DFT results

Calculations on LaRhGa (P4/nmm) with r2SCAN+D3(BJ)+SOC yield a formation energy of -0.83 eV/atom.

Calculations on PbF3 (No. 225) with LDA yield a formation energy of -2.30 eV/atom.

With SG4, we obtain for Sc4CSe2S (No. 65) a formation energy of -1.46 eV/atom.

Calculations on Ag8Al (No. 139) with r2SCAN yield a formation energy of -0.02 eV/atom.

With r2SCAN, we obtain for KNa2H3Cl6 (No. 12) a formation energy of -1.34 eV/atom.

With MS0, we obtain for TiWO3 (No. 12) (remark: doubtful: it includes the strain energy of another functional's geometry) a formation energy of -2.19 eV/atom.

Calculations on Y4CoPd (No. 15) with r2SCAN yield a formation energy of -0.31 eV/atom.

With r2SCAN, we obtain for La6Hf2Sc (No. 71) a formation energy of 0.18 eV/atom.

With r2SCAN, we obtain for Sr3Pb2Nb4O15 (No. 156) a formation energy of -2.88 eV/atom.

With r2SCAN, we obtain for Sc3Ru2Co (No. 123) a formation energy of -0.48 eV/atom.

With r2SCAN, we obtain for BaSnO3 (No. 167) a formation energy of -2.45 eV/atom.

With rev-vdW-DF2, we obtain for WPt2Ni (No. 139) (remark: doubtful: it includes the strain energy of another functional's geometry) a formation energy of -0.25 eV/atom.

With r2SCAN+SOC, we obtain for Ti2Pt (No. 139) a formation energy of -0.76 eV/atom.

Calculations on Zn12Sb5As3O24 (P1) with TM (remark: doubtful: it includes the strain energy of another functional's geometry) yield a formation energy of -1.39 eV/atom.

With r2SCAN, we obtain for La8AuZn2 (No. 12) a formation energy of -0.28 eV/atom.

Calculations on MgGa2Te4 (R-3m) with rVV10 yield a formation energy of -0.43 eV/atom.

With r2SCAN, we obtain for Hf3TiC4 (No. 64) a formation energy of -0.59 eV/atom.

With PET-OMat-S (machine-learned potential), we obtain for LaY5P2As4 (C2/m) a formation energy of -1.57 eV/atom.

Calculations on YZnGa3 (No. 107) with r2SCAN+SOC yield a formation energy of -0.46 eV/atom.

Calculations on MgPdGa (No. 62) with HSE06 (remark: doubtful: it includes the strain energy of another functional's geometry) yield a formation energy of -0.70 eV/atom.

Calculations on Ti4Hf3C3N4 (No. 107) with HSE06 yield a formation energy of -1.45 eV/atom.

Calculations on Cs2FeF6 (P-3m1) with r2SCAN yield a formation energy of -2.71 eV/atom.

Calculations on NbV3Cr2Co2 (I4mm) with LDA (remark: doubtful: it includes the strain energy of another functional's geometry) yield a formation energy of -0.03 eV/atom.

Calculations on In2AlAs3 (No. 5) with r2SCAN+D3(BJ) yield a formation energy of -0.44 eV/atom.

With r2SCAN, we obtain for In3Al6BC2 (No. 12) a formation energy of 0.01 eV/atom.

Calculations on Zr3Al2 (P42/mnm) with PBEsol yield a formation energy of -0.40 eV/atom. As measured, it has a formation enthalpy of -245 kJ/mol, or -0.5079 eV/atom (tetragonal Al2Zr3 type (tP20), 298 K, solution calorimetry in liquid Al).

Calculations on V3Te (No. 223) with HSE06 yield a formation energy of -0.29 eV/atom.

Calculations on CaSc4Ni5 (P4/mmm) with HSE06 (remark: doubtful: it includes the strain energy of another functional's geometry) yield a formation energy of -0.40 eV/atom.

With PBEsol, we obtain for TaNb3B4 (Pm-3m) a formation energy of -0.65 eV/atom.

Calculations on Cu3Ge (No. 139) with PET-MAD-S 1.6 (machine-learned potential) yield a formation energy of 0.04 eV/atom.

Calculations on Ti3Mn4Cr (Im-3m) with optB88-vdW (remark: doubtful: it includes the strain energy of another functional's geometry) yield a formation energy of -0.25 eV/atom.

With r2SCAN, we obtain for LiVSe2 (No. 160) a formation energy of -1.04 eV/atom.